We ran HSE06 on AlCd2CuTe4 [I-4, No. 82] and found that its theoretical least direct gap is 1.72 eV.

When PdBa2O3 [Immm, No. 71] is calculated with HSE06, the theoretical least direct gap is 2.18 eV and the density is 6.84 g/cm³.

We ran r²SCAN on Ni3MgCuO5 [C2, No. 5] and found that its theoretical least direct gap is 1.09 eV.

We ran HSEsol on PbSrCs2I6 [P4/mmm, No. 123] and found that its theoretical least direct gap is 2.89 eV and its density is 4.37 g/cm³.

When Cs2PtSb2 [Cmcm] is calculated with PBE, the theoretical least direct gap is 0.83 eV.

When KAsSeS [P1, No. 1] is calculated with HSE06, the theoretical least direct gap is 1.99 eV.

We ran r²SCAN+rVV10 on chloromagnesite (MgCl2) and found that its theoretical least direct gap is 6.35 eV. As measured, MgCl2 (R-3m) has a band gap of 9.2 eV.

We ran HSE06 on PbKI3F2 [I4mm, No. 107] and found that its theoretical least direct gap is 2.34 eV.

When RbPF6 [Cmc21, No. 36] is calculated with HSE06, the theoretical least direct gap is 9.88 eV.

When NbSeBr [R3m] is calculated with HSE06, the theoretical least direct gap is 1.18 eV.

When Hg3Te2Cl2 [I213, No. 199] is calculated with HSE06, the theoretical least direct gap is 2.94 eV. In experiments on Hg3Te2Cl2 (I213), the smallest direct gap is 2.82 eV (295 K, absorption edge).

When Li2CO3 [Cm, No. 8] is calculated with HSE06, the theoretical least direct gap is 7.27 eV and the density is 2.17 g/cm³. Experiment gives Li2CO3 (C2/c) an optical gap of 7.5 eV (roughly, between 7.1 and 7.6 eV by the onset's assumed shape, at 295 K, by reflection electron energy loss spectroscopy) and a density of 2.11 g/cm³ (273 K).